Calculated properties

With r2SCAN+D4, we obtain for a 2D sheet of monoclinic Bi4InSbTe9 (Cm, monoclinic) (1 monolayer) a calculated band gap of 0.8 eV.
Calculations on the (100) surface of β-AgMgSb (P4/nmm) (11.1 Å film) with PBE+D3 yield a calculated band gap of 0.0 eV. Experimentally, bulk AgMgSb (I-4c2) has a band gap of 0.16 eV (estimate from experiment).
With HSE03, we obtain for rhombohedral MgZn3O4(11-20) (R-3m, rhombohedral) (4.6 Å slab) (remark: doubtful: the step to a band edge, which was taken from another method's bands, may not hold here) a calculated band gap of 0.6 eV. Experimentally, Mg0.25Zn0.75O (alloy, wurtzite, P63mc) has a band gap of 3.8 eV (film, 300 K, optical absorption).
With HSEsol, we obtain for orthorhombic Pb3HgSeTe3 (Amm2, orthorhombic) a calculated band gap of 0.4 eV.
With PBE+D3(BJ), we obtain for PdTa2S2Se4 (Cm) a calculated band gap of 0.0 eV.
Calculations on rhombohedral Lu2AlGaO6 (R3, rhombohedral) with HSE06 yield a calculated band gap of 6.4 eV.
With HSE06@PBE, we obtain for orthorhombic SiO2(0 1 0) (Pna21, orthorhombic) (10.6 Å slab) a calculated band gap of 5.7 eV. As measured, bulk SiO2 (phase not stated) has a band gap of 9.0 eV (300 K).
Calculations on tetragonal YNi2B2C(1 0 0) (I4/mmm, tetragonal) (7.1 Å slab) with LDA yield a calculated band gap of 0.0 eV. In the lab, bulk YNi2B2C (I4/mmm) shows a band gap of 0 eV (a metal, no gap).
With PBE, we obtain for trigonal Hg2SeTe(11-20) (P3m1, trigonal) (6.9 Å slab) a calculated band gap of 1.0 eV.
With rev-vdW-DF2, we obtain for a 2D sheet of rhombohedral CrSiTe3 (R-3, rhombohedral) (layer count 2) a calculated band gap of 0.5 eV. In experiments on bulk CrSiTe3 (layered rhombohedral R-3), the band gap is 0.4 eV (single crystal, 300 K, UV-visible absorption).
With HSE06@PBE, we obtain for M'-YTaO4(0 1 0) (10.8 Å slab) a calculated band gap of 6.1 eV. Experimentally, YTaO4 (P2/c) has an optical gap of 5.1 eV (at an unstated temperature, from absorption and luminescence, on a powder).
With HSE06@PBE, we obtain for a 2D sheet of monoclinic Sn4S3Se (Pm, monoclinic) (1 monolayer) a calculated band gap of 1.4 eV. In the lab, SnS0.75Se0.25 (alloy, orthorhombic, Pnma) shows a smallest direct gap of 1.2 eV (film, UV-Vis transmission).
Calculations on tetragonal AuIn(1 1 0) (P4/mmm, tetragonal) (5.3 Å slab) with revPBE yield a calculated band gap of 0.0 eV. Measurements on bulk AuIn (phase not stated) find a band gap of 0 eV (a metal, no gap).
Calculations on Pb4SSeTe2 (P-1) with PBEsol yield a calculated band gap of 0.4 eV.
With PBEsol, we obtain for the (110) surface of KNaSe (F-43m) (12.9 Å film) a calculated band gap of 1.8 eV.
Calculations on hcp Ru(11-20) (P63/mmc, hexagonal) (9.5 Å slab) with PBE yield a calculated band gap of 0.0 eV. In experiments on bulk Ru (hexagonal, P63/mmc), the band gap is 0 eV (a metal, no gap).
With SCAN, we obtain for monoclinic TaNbP2 (Pc, monoclinic) a calculated band gap of 0.0 eV.
Calculations on MgZn2-type KAu2 with PW91 yield a calculated band gap of 0.0 eV.
Calculations on monoclinic SO6I2 (C2/c, monoclinic) with HSE06@PBE yield a calculated band gap of 3.0 eV.
Calculations on trigonal InGa2PAs2(11-20) (P3m1, trigonal) (4.0 Å slab) with PBEsol yield a calculated band gap of 1.7 eV.
With PBE0, we obtain for orthorhombic In3As2P (Cmc21, orthorhombic) a calculated band gap of 1.5 eV. When In3As2P (alloy, F-43m) is measured, the band gap is 0.7 eV (0 K, transmission edge and photoluminescence).
Calculations on the (111) surface of diamond cubic Si (Fd-3m) (15.8 Å film, hydrogen-capped) with RPBE yield a calculated band gap of 1.0 eV. Experimentally, bulk Si (cubic, Fd-3m) has a band gap of 1.12 eV (298 K).
With r2SCAN, we obtain for a (010) slab of CrAs (thickness ≈ 7 Å, P substituted for the outermost As) a calculated band gap of 0.0 eV.
With HSE06, we obtain for monoclinic TiNbO4 (Pc, monoclinic) a calculated band gap of 0.0 eV.